We ran r²SCAN on RbTlO2 (R-3m) and found that its atomic volume is 16.8 A^3/atom.
When CoNiP (Pnma, No. 62) is calculated with LDA, the atomic volume is 10.2 A^3/atom.
When Cu₃PS₄ (I-42m, No. 121) is calculated with r2SCAN+rVV10, the atomic volume is 16.9 A^3/atom. As measured, Cu3PS4 (Pmn21) has a volume of 17.52 Å³/atom (diffraction).
When Ir3Zn (P63/mmc) is calculated with r²SCAN, the atomic volume is 14.1 A^3/atom.
We ran PBE on Pa3O4N2Cl (R-3m) and found that its atomic volume is 14.9 A^3/atom.
When LuSF (R-3m, No. 166) is calculated with HSE06, the atomic volume is 18.6 A^3/atom. In the lab, it shows a volume of 18.72 Å³/atom (diffraction).
When TiNb4Sn2Si (I4/mcm) is calculated with PBEsol, the atomic volume is 17.5 A^3/atom.
When PbI₂ (R3m, No. 160) is calculated with r2SCAN+rVV10, the atomic volume is 42.0 A^3/atom. When PbI2 (R-3m) is measured, the volume is 41.84 Å³/atom (diffraction).
We ran PBE on Ba₂CuS (P-3m1, No. 164) and found that its atomic volume is 34.9 A^3/atom.
When KZrRh5As2 (P4/mmm) is calculated with PBE, the atomic volume is 19.0 A^3/atom.
When Rb₃YF₆ (P2₁/c, No. 14) is calculated with r²SCAN, the atomic volume is 20.8 A^3/atom. Experimentally, Rb3YF6 (I4/mmm) has a volume of 20.16 Å³/atom (diffraction).
When Ac2CoRu3B4 (C2) is calculated with r²SCAN, the atomic volume is 15.2 A^3/atom.
We ran HSE06+D3 on Al2TeSe2 (Cc) and found that its atomic volume is 25.4 A^3/atom.
When Au₂ZrSn (Fm-3m, No. 225) is calculated with r²SCAN, the atomic volume is 20.0 A^3/atom.
We ran r²SCAN on MgMnCu₂As₂ (P4mm, No. 99) and found that its atomic volume is 15.9 A^3/atom.
When BaLaAl₄ (P6/mmm, No. 191) is calculated with r²SCAN, the atomic volume is 28.6 A^3/atom.